Computed values

Calculations on CaHfAu10 (P6/mmm, #191) with vdW-DF2 yield a density of states within about 0.4 eV of the Fermi level of 0.479 states/eV per atom.

With Stillinger-Weber (force field), we obtain for wurtzite GaN an energy relative to the zinc blende structure of 0.00 meV/atom.

Calculations on Ag2CeAs2 (P-3m1, #164) (-1.5% biaxial strain in the (10-10) plane) with PBE yield an energy relative to the unstrained cell of 4.474 meV/atom and a mean in-plane stress, positive in tension of -2.065 GPa.

Experiment gives PdF2 (P42/mnm) a density of 5.76 g/cm³ (tetragonal, 298 K) and a = 4.931, c = 3.367 Å (rutile). With PBEsol, we obtain for rutile-type PdF2 (P42/mnm) a density of 5.982 g/cm³, a lattice constant a of 4.816 Å, a lattice constant c of 3.457 Å and a mean distance from the Pd site to its 6 nearest neighbours of 2.145 Å.

With LDA, we obtain for Co3Ni3Cd2C2 (Pmmm) an energy of formation of -0.03 eV per atom.

With BLYP+D3, we obtain for chalcopyrite ZnSnSb2 (+0.8% uniaxial strain along [001]) (remark: doubtful: the differences between the cells may be largely numerical noise or rounding) a lowest optical phonon at the zone centre (negative if imaginary) of 47.40 cm⁻¹.

With PBEsol, we obtain for ordered Mg0.2Cd0.8Se (I-4m2, #119) (-1% uniaxial strain along [110]) a lattice constant a of 4.281 Å, a lattice constant c of 30.29 Å, a density of 5.198 g/cm³, a mean distance to the nearest neighbour of 2.616 Å, a shortest distance from Cd to its first shell of neighbours of 2.634 Å and a longest distance from Cd to its first shell of neighbours of 2.637 Å.

Calculations on clinopyroxene MgGeO3 (at 3 GPa) with PBEsol+D3(BJ) yield a mean electron mass of 0.34 electron masses.

Measurements on In0.5Ga0.5P (partially ordered, R3m) find an electron mass of 0.08 m_e (film, from linear shift of interface free-electron to acceptor line in GaAs/In0.5Ga0.5P heterostructure, magneto-photoluminescence). With PBEsol, we obtain for CuPt-ordered In0.5Ga0.5P (R3m, #160) a mean electron mass of 0.08 electron masses.

Calculations on W2MoSi6 (C222) (+2.4% biaxial strain in the (001) plane) with HSE06 yield a calculated band gap of 0.32 eV.

Calculations on TaVO5 (Pmc21) with PBEsol (remark: doubtful: it relaxed to a cell whose proportions differ from the given one's by over 8%) yield an energy of formation of -2.45 eV per atom.

Calculations on Au3Cu3Sn5Bi (P3m1, #156) with r2SCAN yield a lattice constant a of 4.298 Å, a lattice constant c of 15.96 Å, a density of 10.30 g/cm³, a mean distance to the nearest neighbour of 2.696 Å, a shortest distance from Bi to its first shell of neighbours of 2.797 Å and a longest distance from Bi to its first shell of neighbours of 2.798 Å.

Measurements on SnBi2Te4 (R-3m) find a formation enthalpy of -170.5 kJ/mol (298 K, EMF). With PET-OMAD-S (machine-learned potential), we obtain for SnBi2Te4 (Cmme) an energy of formation of -0.13 eV per atom.

With EAM (force field), we obtain for TaW6 (I4/mmm, #139) (remark: without LO-TO splitting) a top optical phonon of 194 cm⁻¹.

Experimentally, TiPt (Pmma) has a = 4.592, b = 2.761, c = 4.838 Å (powder, on the paper's own axes). With PBEsol, we obtain for B19 TiPt a density of 13.37 g/cm³, a mean distance to the nearest neighbour of 2.723 Å, a lattice constant a of 4.570 Å, a lattice constant b of 2.741 Å, a lattice constant c of 4.820 Å and a mean distance from the Ti site to its 12 nearest neighbours of 2.783 Å.

With MACE-MPA-0+D3(BJ) (machine-learned potential), we obtain for In3GaSe2S2 (P3m1, #156) a shear modulus (Hill average) of 17.66 GPa, a Young's modulus (Hill average) of 44.57 GPa, an elastic constant C11 of 76.06 GPa, an elastic constant C12 of 30.81 GPa, an elastic constant C13 of 9.86 GPa and an elastic constant C33 of 44.81 GPa.